DFT results

Cd6SSe4Te (P3m1)
functional: Stillinger-Weber (force field)
elastic constant C44: 27.55 GPa
Poisson's ratio (Hill average): 0.262
longitudinal speed of sound in a polycrystal: 4.007 km/s
transverse speed of sound in a polycrystal: 2.275 km/s
elastic Debye temperature: 247.6 K

bcc W
functional: vdW-DF-cx
elastic constant C44: 155.6 GPa
Poisson's ratio (Hill average): 0.292
longitudinal speed of sound in a polycrystal: 5.315 km/s
transverse speed of sound in a polycrystal: 2.882 km/s
elastic Debye temperature: 380.8 K
lab value: C44 151.4 GPa (bcc, single crystal, 298 K), Poisson's ratio 0.28 (bulk), longitudinal speed of sound 5.18 km/s (ultrasonic), transverse speed of sound 2.89 km/s (polycrystal, 295 K), Debye temperature 315 K (average value)

KSn2AsBr2 (P-6m2)
functional: PBE
remark: doubtful
elastic constant C44: 16.22 GPa
Poisson's ratio (Hill average): 0.311
longitudinal speed of sound in a polycrystal: 3.174 km/s
transverse speed of sound in a polycrystal: 1.661 km/s
elastic Debye temperature: 173.7 K

CuAu-ordered InGaP2 (P-4m2)
functional: MACE-MPA-0 (machine-learned potential)
elastic constant C44: 45.60 GPa
Poisson's ratio (Hill average): 0.291
Vickers hardness (empirical estimate): 5.468 GPa
longitudinal speed of sound in a polycrystal: 5.341 km/s
transverse speed of sound in a polycrystal: 2.901 km/s
elastic Debye temperature: 335.1 K

LiSbS3 (R3c)
functional: PET-OMAD-S (machine-learned potential)
elastic constant C44: 27.38 GPa
Poisson's ratio (Hill average): 0.282
longitudinal speed of sound in a polycrystal: 4.692 km/s
transverse speed of sound in a polycrystal: 2.585 km/s
elastic Debye temperature: 316.6 K

ZrTi3MoN5 (R3m)
functional: PET-OMat-S (machine-learned potential)
elastic constant C44: 171.2 GPa

ZrNi6Ge3Si3 (P-6m2)
functional: PET-OMat-S (machine-learned potential)
elastic constant C44: 69.92 GPa
Poisson's ratio (Hill average): 0.303
longitudinal speed of sound in a polycrystal: 5.792 km/s
transverse speed of sound in a polycrystal: 3.076 km/s
elastic Debye temperature: 435.3 K

LiBiO3 (R-3c)
functional: MACE-MPA-0 (machine-learned potential)
elastic constant C44: 55.82 GPa
Poisson's ratio (Hill average): 0.292
longitudinal speed of sound in a polycrystal: 4.955 km/s
transverse speed of sound in a polycrystal: 2.684 km/s
elastic Debye temperature: 384.3 K

In3Al2P2As3 (R3m)
functional: MACE-MPA-0 (machine-learned potential)
elastic constant C44: 22.47 GPa
Poisson's ratio (Hill average): 0.322
Vickers hardness (empirical estimate): 4.027 GPa
longitudinal speed of sound in a polycrystal: 4.797 km/s
transverse speed of sound in a polycrystal: 2.459 km/s
elastic Debye temperature: 277.5 K

InGaSb2 (P3m1)
functional: PBE
remark: doubtful
elastic constant C44: 18.63 GPa
Poisson's ratio (Hill average): 0.261
Vickers hardness (empirical estimate): 3.408 GPa
longitudinal speed of sound in a polycrystal: 3.612 km/s
transverse speed of sound in a polycrystal: 2.055 km/s
elastic Debye temperature: 211.5 K

Fe (Fm-3m)
functional: PBEsol
remark: doubtful
elastic constant C44: 274.1 GPa
Poisson's ratio (Hill average): 0.247
longitudinal speed of sound in a polycrystal: 7.865 km/s
transverse speed of sound in a polycrystal: 4.561 km/s
elastic Debye temperature: 702.6 K
lab value: Fe (Im-3m): longitudinal speed of sound 5950 m/s (298 K, electrolytic iron), transverse speed of sound 3240 m/s (298 K, Armco iron); Fe (α, Im-3m): Debye temperature 470 K; Fe (α, bcc, Im-3m): Poisson's ratio 0.29

CrNbCN (R3m)
functional: PET-OMat-S (machine-learned potential)
elastic constant C44: 29.73 GPa
Poisson's ratio (Hill average): 0.372
longitudinal speed of sound in a polycrystal: 7.081 km/s
transverse speed of sound in a polycrystal: 3.192 km/s
elastic Debye temperature: 495.2 K

β-In2Se3 (R-3m)
functional: LDA
elastic constant C44: 15.84 GPa
Poisson's ratio (Hill average): 0.283

In2PSb (R3m)
functional: PET-MAD-S 1.6 (machine-learned potential)
elastic constant C44: 21.01 GPa
Poisson's ratio (Hill average): 0.305
Vickers hardness (empirical estimate): 3.487 GPa
longitudinal speed of sound in a polycrystal: 3.950 km/s
transverse speed of sound in a polycrystal: 2.093 km/s
elastic Debye temperature: 223.9 K

GaAlN2 (P3m1)
functional: PET-OMat-S (machine-learned potential)
elastic constant C44: 100.9 GPa
Poisson's ratio (Hill average): 0.233
Vickers hardness (empirical estimate): 17.57 GPa
longitudinal speed of sound in a polycrystal: 8.495 km/s
transverse speed of sound in a polycrystal: 5.013 km/s
elastic Debye temperature: 739.5 K

LuH2 (Fm-3m), using the LaH2 cell parameters
functional: PBE
elastic constant C44: 21.29 GPa
Poisson's ratio (Hill average): -0.046
longitudinal speed of sound in a polycrystal: 2.647 km/s
transverse speed of sound in a polycrystal: 1.913 km/s
elastic Debye temperature: 249.0 K

CdMgSn2O6 (R3)
functional: MACE-MPA-0 (machine-learned potential)
elastic constant C44: 42.42 GPa

Ni4SeTe3 (P-6m2)
functional: MACE-MPA-0 (machine-learned potential)
elastic constant C44: 19.89 GPa
Poisson's ratio (Hill average): 0.379
longitudinal speed of sound in a polycrystal: 4.083 km/s
transverse speed of sound in a polycrystal: 1.803 km/s
elastic Debye temperature: 231.3 K

InGaAlP3 (P3m1)
functional: GFN1-xTB (tight binding)
elastic constant C44: 28.72 GPa

Ru2IrNi2Al5 (P4mm)
functional: MACE-MPA-0 (machine-learned potential)
elastic constant C44: 111.2 GPa

In5BN6 (P31m)
functional: GFN1-xTB (tight binding)
elastic constant C44: 34.06 GPa
Poisson's ratio (Hill average): 0.317
longitudinal speed of sound in a polycrystal: 4.994 km/s
transverse speed of sound in a polycrystal: 2.584 km/s
elastic Debye temperature: 349.3 K

NbP (I4_1md)
functional: PBEsol
elastic constant C44: 104.9 GPa
Poisson's ratio (Hill average): 0.269
longitudinal speed of sound in a polycrystal: 7.292 km/s
transverse speed of sound in a polycrystal: 4.101 km/s
elastic Debye temperature: 544.4 K
lab value: C44 109 GPa (tetragonal non-centrosymmetric, single crystal, 77 K, ultrasound pulse-echo)

LiAgTaNbO6 (R3)
functional: SevenNet-0 (machine-learned potential)
elastic constant C44: 29.22 GPa
Poisson's ratio (Hill average): 0.332
longitudinal speed of sound in a polycrystal: 4.781 km/s
transverse speed of sound in a polycrystal: 2.397 km/s
elastic Debye temperature: 349.2 K

TaMo2CrN4 (P3m1)
functional: MACE-MPA-0 (machine-learned potential)
elastic constant C44: 148.8 GPa
Poisson's ratio (Hill average): 0.303
longitudinal speed of sound in a polycrystal: 7.565 km/s
transverse speed of sound in a polycrystal: 4.023 km/s
elastic Debye temperature: 621.9 K

In2GaAlS6 (R3)
functional: MACE-MPA-0 (machine-learned potential)
elastic constant C44: 19.29 GPa

B2 VMn
functional: WC
elastic constant C44: 97.41 GPa
Poisson's ratio (Hill average): 0.292
longitudinal speed of sound in a polycrystal: 7.646 km/s
transverse speed of sound in a polycrystal: 4.143 km/s
elastic Debye temperature: 609.6 K

PbSiGe2 (P3m1)
functional: PET-OMat-S (machine-learned potential)
elastic constant C44: 20.55 GPa
Poisson's ratio (Hill average): 0.295
longitudinal speed of sound in a polycrystal: 3.625 km/s
transverse speed of sound in a polycrystal: 1.956 km/s
elastic Debye temperature: 216.0 K

Pb5STe4 (I4/mmm)
functional: GFN1-xTB (tight binding)
elastic constant C44: 12.75 GPa

NaPb (Pm-3m)
functional: PBEsol
elastic constant C44: 22.48 GPa
Poisson's ratio (Hill average): 0.344

Fe5Co4Ni (R-3m)
functional: EAM (force field)
elastic constant C44: 55.74 GPa
Poisson's ratio (Hill average): 0.340
longitudinal speed of sound in a polycrystal: 5.575 km/s
transverse speed of sound in a polycrystal: 2.746 km/s
elastic Debye temperature: 407.9 K

Au3Cu3Sn5Sb (P3m1)
functional: MACE-MPA-0 (machine-learned potential)
elastic constant C44: 21.05 GPa
Poisson's ratio (Hill average): 0.384
longitudinal speed of sound in a polycrystal: 3.108 km/s
transverse speed of sound in a polycrystal: 1.349 km/s
elastic Debye temperature: 162.5 K

CoAl2 (P-3m1)
functional: EAM (force field)
remark: doubtful: it relaxed to a cell whose proportions differ from the given one's by over 8%
elastic constant C44: 41.32 GPa
Poisson's ratio (Hill average): 0.298
longitudinal speed of sound in a polycrystal: 5.960 km/s
transverse speed of sound in a polycrystal: 3.197 km/s
elastic Debye temperature: 434.6 K